Calculated properties

Q: What does MACE-MPA-0+D3(BJ) (machine-learned potential) give for Ca₂SCl₂ (space group P-3m1)?
A: The volume is 25 Å³ per atom.

Task: estimate the GGA-PBEsol result for MgCo2P2 (space group Fmmm).
Answer: volume 12 Å³ per atom

Q: What does WC give for KTlCl₄ (space group I4₁/a)?
A: The volume is 31 Å³ per atom.
Experimentally, KTlCl4 (I41/a) has a volume of 30.33 Å³/atom (diffraction).

Task: estimate the r2SCAN+rVV10 result for MoO2Cl2 (space group Cc).
Answer: volume 21 Å³ per atom

Task: estimate the GGA-PBEsol result for YScTe (space group P4/nmm).
Answer: volume 24 Å³ per atom

Task: estimate the r²SCAN result for BaYF₅ (space group Immm).
Answer: volume 22 Å³ per atom

Q: What does rVV10 give for B2 RhAl (space group Pm-3m)?
A: The volume is 14 Å³ per atom.

Q: What does vdW-DF3-opt1 give for SnGe₂SiO₈ (space group P2/m)?
A: The volume is 10 Å³ per atom.